vdW-DF3-opt2 predicts that Mg2Cd2BeSe5 in Imm2 has a calculated smallest direct gap of 1.317 eV.
DFT-HSE06 predicts that tetragonal Ga4NAs2Sb in I-42m, No. 121 (at p = 1.5 GPa) has a calculated smallest direct gap of 1.120 eV.
DFT-HSE06 gives hexagonal NaZnAs in P-6m2, No. 187 a calculated smallest direct gap of 1.013 eV.
DFT-HSE06 predicts that trigonal Cd3Se2Te in P3m1, No. 156 has a calculated smallest direct gap of 0.979 eV.
DFT-HSE06 predicts that Ti2N2O in I4/mmm (on the lattice of Zr2N2O) has a calculated smallest direct gap of 2.165 eV.
DD-RSH-CAM predicts that tetragonal ZnSiN2 (zinc silicon nitride) in I-42d, No. 122 (biaxial ε_∥ = +2.4%, (001) plane) has a calculated smallest direct gap of 5.353 eV.
Experimentally, TaNO (C2/m) has a smallest direct gap of 2.59 eV (powder, optical). AM05 predicts that gamma-TaNO has a calculated smallest direct gap of 2.402 eV.
Experimentally, Cd0.25Zn0.75S (alloy, P63mc) has a band gap of 3.2 eV (film, optical absorption). DFT-HSE06 predicts that tetragonal ordered Cd0.25Zn0.75S in P-4m2, No. 115 has a calculated smallest direct gap of 2.827 eV.
RS-DDH gives cubic Sr2ScNbO6 in Fm-3m, No. 225 a calculated smallest direct gap of 4.858 eV.
mBEEF predicts that Sr2ZnSe2F2 in P-4m2 (on the lattice of Sr2ZnTe2F2) has a calculated smallest direct gap of 2.106 eV.
Measurements on unstrained Sr2SnO4 (Cmce) find an optical gap of 4.6 eV (roughly, at an unstated temperature, by optical absorption). MS-B86bl gives monoclinic Sr2SnO4 (distrontium stannate) in P2_1/m, No. 11 (cell parameters taken from Sr2GeO4) a calculated smallest direct gap of 3.074 eV.
r2SCANh gives monoclinic CaGe3S4 in Pm, No. 6 (biaxial ε_∥ = +1.2%, (010) plane) a calculated smallest direct gap of 1.172 eV.
TPSS predicts that Hf2PtNiGe2 in R3m has a calculated smallest direct gap of 1.204 eV.
r2SCAN+SOC predicts that rhombohedral BaLa2SnO6 in R3, No. 146 (-3% strain applied along the [0001] axis) has a calculated smallest direct gap of 4.169 eV.
r2SCANh gives hexagonal ordered Mg0.75Zn0.25O in P-6m2, No. 187 (+3% strain applied along the [11-20] axis) a calculated smallest direct gap of 4.142 eV.
DFT-HSE06 gives orthorhombic B3As2Sb in Imm2, No. 44 (+3% strain applied along the [010] axis) a calculated smallest direct gap of 1.793 eV.
mBJ predicts that rhombohedral CsScC2S6 in R-3, No. 148 has a calculated smallest direct gap of 2.005 eV.
DFT-HSE06 predicts that rhombohedral ordered Ga0.4Al0.6As in R3m, No. 160 has a calculated smallest direct gap of 1.984 eV.
revPBE0 predicts that trigonal Al6N2P3As in P3m1, No. 156 has a calculated smallest direct gap of 0.986 eV.
r2SCAN+rVV10 gives monoclinic PbCu2SiSe2Te2 in C2, No. 5 a calculated smallest direct gap of 0.987 eV.
TASK gives orthorhombic Ga2Te3 (digallium tritelluride) in Imm2, No. 44 a calculated smallest direct gap of 1.275 eV.
DFT (LDA) predicts that rhombohedral PbBrI in R-3m, No. 166 (at p = 1 GPa) has a calculated smallest direct gap of 1.661 eV.
TPSSh gives rhombohedral CdAlSbTe in R3m, No. 160 a calculated smallest direct gap of 1.694 eV.
M06 gives Mg2ZnO3 in P-6m2 a calculated smallest direct gap of 4.956 eV.